Calculated properties

PET-MAD-S 1.6 (machine-learned potential) gives rhombohedral Au2 Nb3 Ti3 (R32) a mean atomic volume of 17 A^3/atom. MS-PBEl gives rhombohedral Ca1 O3 Ti1 (R-3) a mean atomic volume of 13 A^3/atom. Experiment gives Ca1 O3 Ti1 (Pnma) a volume of 11.18 Å³/atom (diffraction). OFR2 gives tetragonal Cd2 Cu1 Ga1 Te4 (I-4) a mean atomic volume of 30 A^3/atom. DFT-r2SCAN gives orthorhombic Cd1 Hg2 S4 Zn1 (Amm2) a mean atomic volume of 24 A^3/atom. AM05 predicts that tetragonal Al2 As1 P1 (P-4m2) (P = 8 GPa) has a mean atomic volume of 20 A^3/atom. DFT-r2SCAN gives ScAlN2 (R-3m) (+2% biaxial strain in the (0001) plane) a mean atomic volume of 10 A^3/atom. DFT-HSE06 predicts that defect chalcopyrite MgGa<sub>2</sub>Se<sub>4</sub> has a mean atomic volume of 26 A^3/atom. DFT-HSE06 gives tetragonal In2 Rh1 (I4/mcm) a mean atomic volume of 20 A^3/atom. DFT-HSE06 gives monoclinic Ga6 S1 Sb3 Se2 (C2/m) a mean atomic volume of 22 A^3/atom. AM05 gives InN (F-43m) (+1.6% biaxial strain in the (001) plane) a mean atomic volume of 16 A^3/atom. As measured, unstrained InN (P63mc) has a volume of 15.39 Å³/atom (diffraction). DFT-r2SCAN predicts that tetragonal Al2 Ba1 Ir1 Rh1 (I-4m2) has a mean atomic volume of 21 A^3/atom. r²SCAN+SOC predicts that monoclinic Bi1 Hg1 I3 Zn2 (Pm) has a mean atomic volume of 40 A^3/atom. DFT-PBEsol gives Li2TiN2 (P-3m1) (+1.2% uniaxial strain along [1-100]) a mean atomic volume of 9 A^3/atom. HSE12 predicts that cubic Ag4 Ba1 La1 (F-43m) has a mean atomic volume of 25 A^3/atom. r²SCAN+D3(BJ)-ATM gives orthorhombic Al2 S4 Sr1 (Cccm) a mean atomic volume of 23 A^3/atom. DFT-r2SCAN gives cubic As4 S8 Si1 (F-43m) (P = 1 GPa) a mean atomic volume of 22 A^3/atom. MS-B86bl predicts that tetragonal Al1 Cu1 Rh2 (P4mm) has a mean atomic volume of 13 A^3/atom. DFT-HSE06 gives orthorhombic F5 Na2 O1 P1 (Imm2) a mean atomic volume of 15 A^3/atom. Stillinger-Weber (force field) predicts that monoclinic Cd1 Se2 Te2 Zn3 (Pm) has a mean atomic volume of 27 A^3/atom. DFT (LDA) predicts that Al2Ga2P3As (P3m1) has a mean atomic volume of 20 A^3/atom. DFT-PBEsol predicts that hexagonal Nb1 P4 Ta2 W1 (P-6m2) has a mean atomic volume of 15 A^3/atom. r²SCAN+rVV10 predicts that 1T-SnS<sub>2</sub> has a mean atomic volume of 23 A^3/atom. r²SCAN-L gives hexagonal Au3 Si1 (P6<sub>3</sub>/mmc) a mean atomic volume of 18 A^3/atom. DFT-PBEsol predicts that MgCu2In (P4/mmm) has a mean atomic volume of 16 A^3/atom. PET-OMat-S (machine-learned potential) gives orthorhombic Cd5 Se3 Te2 (Immm) a mean atomic volume of 26 A^3/atom. DFT-r2SCAN gives tetragonal Ag1 Cu1 In1 (I4mm) (-3% biaxial strain parallel to (100)) a mean atomic volume of 17 A^3/atom. DFT-PBEsol gives zinc-blende AlP (F-43m) a mean atomic volume of 20 A^3/atom. PET-OMat-S (machine-learned potential) predicts that hexagonal As2 Ta1 (P6<sub>4</sub>22) has a mean atomic volume of 17 A^3/atom. DFT (LDA) predicts that RuRhGa2 (P4/mmm) has a mean atomic volume of 13 A^3/atom. DFT-PBEsol predicts that monoclinic Ge3 Hf1 O8 (P2/m) has a mean atomic volume of 10 A^3/atom. DFT-PBEsol predicts that monoclinic Cd1 Hg2 Mg1 S1 Se3 (Pm) has a mean atomic volume of 27 A^3/atom. DFT-PBEsol predicts that Ga3AlAs2Sb2 (P3m1) (-3% biaxial strain in the (11-20) plane) has a mean atomic volume of 25 A^3/atom.